crystal  space group  system  method  remark  result  measured
W$_{2}$ZrTiC$_{4}$  No. 10  -  r²SCAN  -  incompressibility 312 GPa  -
Kr  Fm-3m  -  LDA+SOC  doubtful: the result may owe much to the strain of another method's geometry  directionally averaged hole effective mass (harmonic mean) 2.555 m_0  -
Ni$_{14}$CoMn  No. 38  -1.2% uniaxial strain along [010]  GGA-PBEsol  -  density of states within about 0.4 eV of the Fermi energy 1.455 states/eV per atom; spin polarisation in the vicinity of the Fermi level -49.55 %; max. atomic spin moment m$_{s}$ 2.907 μB; ΔE vs. the undeformed cell 1.453 meV/atom; uniaxial stress (tension positive) -3.846 GPa  -
PuPt2  Fd-3m  -  GGA-PBEsol  -  cell volume per atom 18.3 Å3/atom  volume 18.53 Å³/atom (diffraction)
IrN2  P21/c  -2.25% biaxial strain in the (100) plane, other dimensions held  GGA-PBEsol  -  directionally averaged hole effective mass (harmonic mean) 0.428 m_0; average in-plane stress (tensile positive) -26.06 GPa  -
D022 Ni$_{3}$Nb  -  +1.5% biaxial strain in the (001) plane  GGA-PBEsol  -  density of states within about 0.2 eV of the Fermi energy 0.436 states/eV per atom; mean carrier speed at the Fermi energy 3.930 10⁵ m/s; ΔE vs. the undeformed cell 5.027 meV/atom; average in-plane stress (tensile positive) 4.623 GPa  -
VPtGeSi  No. 99  -  r2SCAN+rVV10  -  calculated bandgap energy 0.00 eV  -
Cu2ZnSnS4  Pmc21  -  HSE12s  doubtful: it includes the strain energy of another functional's geometry  E − E(Pmn21 ordering) 53.17 meV/atom  -
Pb6S2SeTe3  Pmmm  +1.5% biaxial strain in the (001) plane  HSE06  -  calculated bandgap energy 0.35 eV  -
K$_{2}$TeAt$_{6}$  No. 87  -  r²SCAN  doubtful  directionally averaged hole effective mass (harmonic mean) 0.551 m_0  -
SnAgRhMn  No. 216  -  GGA-PBEsol  -  cell volume per atom 16.0 Å3/atom  -
ZrTe$_{2}$O$_{6}$  No. 164  -  DD-RSH-CAM  -  calculated bandgap energy 5.77 eV  -
Zr3PtNiAgAl3  P-6  -  MACE-MPA-0 (machine-learned potential)  without LO-TO splitting  maximum zone-center phonon frequency (no LO-TO splitting) 308 cm-1  -
SnHfSe$_{2}$Te$_{2}$  No. 6  -  SCAN  -  density of states within about 0.4 eV of the Fermi energy 0.275 states/eV per atom  -
Pb$_{4}$CdSe$_{5}$  No. 139  -1% biaxial strain in the (110) plane  HSE06  -  electron effective mass 0.20 m_0  -
fluorite TiO2  Fm-3m  -  vdW-DF2  -  Poisson's ratio (Hill) 0.349  TiO2 (rutile, P42/mnm): Poisson's ratio 0.281 (single crystal, 298 K, Hill average from single-crystal constants, Brillouin scattering)
HfLu$_{2}$SrO$_{6}$  No. 148  +2% biaxial strain in the (0001) plane  PET-OMat-S (machine-learned potential)  -  ΔE vs. the undeformed cell 11.16 meV/atom; average in-plane stress (tensile positive) 5.671 GPa  -
SrTiO3  Amm2  -  LDA  doubtful  ΔE relative to P4mm -0.06 meV/atom  -
SnCdPbTe$_{3}$  No. 156  -  HSE06  -  cell volume per atom 31.5 Å3/atom  -
Al$_{2}$CoPt$_{2}$  No. 139  -  TASK  -  net spin moment 0.42 μ_B/atom  -
AgUP$_{2}$  No. 139  -  GGA-PBEsol  -  E$_{f}$ -0.53 eV per atom  -
C$_{34}$H$_{28}$N$_{4}$  No. 12  at 6 GPa  rVV10  -  calculated bandgap energy 0.84 eV  -
Nb$_{2}$V$_{2}$S$_{5}$Se$_{3}$  No. 6  -  r2SCAN+D3(BJ)  -  net spin moment 0.26 μ_B/atom  -
C$_{10}$H$_{10}$O$_{4}$S$_{2}$  No. 2  -  HSE06+D3  -  calculated minimum direct band gap 4.086 eV; directionally averaged hole effective mass (harmonic mean) 1.678 m_0  -